## ZrN (P6<sub>3</sub>/mmc), (0001) plane strained biaxially by +1.6%
DFT (PBEsol) results
remark: doubtful
mean Fermi velocity: 4.655 10⁵ m/s

## VZnSrO<sub>4</sub> (I4mm)
r2SCAN meta-GGA results
remark: doubtful: it includes the strain energy of another functional's geometry
formation energy: -2.3 eV per atom

## ordered In<sub>0.5</sub>Ga<sub>0.5</sub>N (P3m1), ordered P3m1 structure with 12% unlike-atom pairs
BLYP results
remark: doubtful: it includes the strain energy of another functional's geometry
formation energy: -0.1 eV per atom

## cubic SrTiO3 (Pm-3m), +1.5% biaxial strain in the (001) plane
rigid-ion Morse (force field) results
volume: 12 Å³ per atom
observed: unstrained SrTiO3 (Pm-3m): volume = 11.91 Å³/atom (diffraction)

## Ge<sub>2</sub>SiN<sub>4</sub> (R3m), (11-20) plane strained biaxially by +4.5%
DFT (PBEsol) results
volume: 10 Å³ per atom

## TiBrCl (P4/nmm)
DFT-LDA results
net magnetic moment: 0.7 μB per atom

## tetragonal LaC<sub>2</sub> (I4/mmm), at a pressure of 4 GPa
r2SCAN+D4 results
density of states within about 0.2 eV of the Fermi level: 0.311 states/eV per atom
mean Fermi velocity: 7.812 10⁵ m/s

## SnGe4SSe4 (C2/m), +1.5% biaxial strain in the (001) plane, other dimensions held
rev-vdW-DF2 results
energy relative to the unstrained cell: 4.410 meV/atom
mean in-plane stress, positive in tension: 1.942 GPa

## ordered BaZr<sub>0.5</sub>Ti<sub>0.5</sub>O<sub>3</sub> (P4/mmm), (110) plane strained biaxially by +1.5%
DFT (PBE) results
lattice constant a: 5.839 Å
lattice constant c: 4.212 Å
density: 5.897 g/cm³
mean distance to the nearest neighbour: 2.215 Å
shortest distance from Ba to its first shell of neighbours: 2.919 Å
longest distance from Ba to its first shell of neighbours: 2.967 Å

## rutile NiF2 (P42/mnm)
PBE+U results
calculated band gap: 5.2 eV
observed: band gap = 9.0 eV

## Pb2TlNbO6 (Amm2)
HSE06@PBE results
calculated band gap: 2.6 eV

## Ni<sub>13</sub>V<sub>2</sub>Nb<sub>3</sub> (Cmmm)
DFT (PBE) results
net magnetic moment: 0.0 μB per atom

## SnWC<sub>2</sub> (P3m1)
DFT (PBE) results
volume: 15 Å³ per atom

## LaScO3 (P3m1)
MACE-MPA-0 (machine-learned potential) results
lowest optical phonon at the zone centre (negative if imaginary): 23.13 cm⁻¹

## ordered Sc<sub>0.5</sub>In<sub>0.5</sub>N (R-3m)
optB88-vdW results
calculated smallest direct gap: 2.332 eV

## olivine-type MgLiPO<sub>4</sub>
HSEsol results
calculated smallest direct gap: 7.419 eV